DFT results

Compound	Space group	Method	Formation energy per atom [eV/atom]	observed
Mg8IrPd40Sb7	I4/mmm, No. 139	r2SCAN	-0.43	-
MgHgZn2Se4	I-42m, No. 121	HSEsol	-0.85	-
CrP	Pnma, No. 62	r2SCAN	-0.57	formation enthalpy -124.2 kJ/mol (298.15 K, chemical vapour transport equilibria)
Y2Ge3O9	P6_3/mcm, No. 193	HSE06	-2.42	-
Ba2YInTe5	Cmc2_1, No. 36	r²SCAN+rVV10	-1.57	-
SrSnGeO5	P-1, No. 2	r2SCAN	-2.29	-
Sm3GaS6	Pnnm, No. 58	r2SCAN	-1.98	-
O3-NaTiO2	R-3m, No. 166	r2SCAN	-2.70	-
Li4Ni3V3Sb2O16	Cm, No. 8	r²SCAN+U	-2.01	-
Ba8Sr8Ti15SnO48	I4mm	r²SCANh	-3.39	-
BaZnGa	Imm2, No. 44	r²SCAN+rVV10	-0.38	-
Ag2HgSiSe4	I-42m, No. 121	r2SCAN	-0.31	-